First-principles data

- MoAg (space group Cmmm): DFT-PBEsol length of lattice vector a 3.346 angstrom, length of lattice vector b 4.062 angstrom, c 4.639 angstrom, crystallographic density D$_x$ 10.74 g/cm3, mean nearest-neighbour distance 2.631 angstrom
- hexagonal diamond Si: spline MEAM (force field) (remark: without LO-TO splitting) highest Γ-point phonon frequency 505 cm-1 [measured: highest zone-centre phonon = 516 cm⁻¹ (4-layer polytype, powder, Raman at room temperature)]
- Bi4SeS (space group P3m1): rev-vdW-DF2 length of lattice vector a 4.172 angstrom, c 24.02 angstrom, crystallographic density D$_x$ 8.685 g/cm3, mean nearest-neighbour distance 3.004 angstrom
- Sn$_4$Si$_4$C$_5$Ge$_3$ (space group P3m1), under biaxial strain of +2.25% in the (10$\bar{1}$0) plane, other dimensions fixed: rev-vdW-DF2 mean nearest-neighbour distance 2.116 angstrom, minimum first-shell distance around Ge 2.297 angstrom, maximum first-shell Ge–neighbour separation r$_{max}$ 2.766 angstrom